compound	symmetry	case	functional	volume per atom [A^3/atom]	lab value
TaMoCN	P3m1, No. 156	-0.5% isotropic strain within the (0001) plane	SevenNet-0 (machine-learned potential)	11	-
Fe8Ag	I4/mmm, No. 139	-	DFT (PBEsol)	12	-
Cd6ZnS2Se5	R3m, No. 160	-	PET-OMat-S (machine-learned potential)	28	-
wadsleyite (Mg2SiO4)	-	-	rigid-ion Morse (force field)	10	volume = 9.61 Å³/atom (diffraction)
Fe9Al2Si	P-3m1, No. 164	-	HSE06 hybrid DFT	13	-
BaSrCl4	P4/mmm	+2.4% biaxial strain in the (110) plane	HSE06 hybrid DFT	32	-
ilmenite NiTiO3	R-3	-	rigid-ion Morse (force field)	10	volume = 10.08 Å³/atom (diffraction)
PtCo7	P-6m2, No. 187	-	EAM (force field)	11	-
Ta4Al23	P63/mmc	-	DFT (PBEsol)	17	-
MgIn7	Fm-3m	-	SevenNet-l3i5 (machine-learned potential)	27	-
Y3Sc3RhPbSi	P-6, No. 174	-	PET-MAD-S 1.6 (machine-learned potential)	24	-
TaRhNi2	P4/mmm, No. 123	-	DFT (PBEsol)	13	-
Ba2CuInO3S	P4/nmm, No. 129	-	r2SCAN meta-GGA	18	-
AuSnSb	P3m1, No. 156	-	DFT (PBEsol)	24	-
CoPd2Pt4	R3m	-	DFT (PBEsol)	14	-
TiCo2CuAlGa	Amm2, No. 38	-	PET-OMat-S (machine-learned potential)	13	-
tetragonal BaCoS2	-	-	r2SCAN meta-GGA	22	volume = 23.32 Å³/atom (diffraction)
zinc blende BP	-	-	GFN1-xTB (tight binding)	12	volume = 11.68 Å³/atom (diffraction)
W2Fe3As	P63/mmc, No. 194	-	PET-OMat-S (machine-learned potential)	13	-
ordered Hf0.8Zr0.2Se1.6Te0.4	P3m1, No. 156	-	rev-vdW-DF2	26	-
rock salt NbC	-	-	MEAM (force field)	12	volume = 11.16 Å³/atom (diffraction)
SbInF6	R-3, No. 148	-0.75% isotropic strain within the (0001) plane	DFT (PBEsol)	17	-
Cd4ZnHgSe6	P1	-	SevenNet-0+D3(BJ) (machine-learned potential)	28	-
SiF4	Fdd2, No. 43	-	rev-vdW-DF2	15	SiF4 (I-43m): volume = 15.83 Å³/atom (diffraction)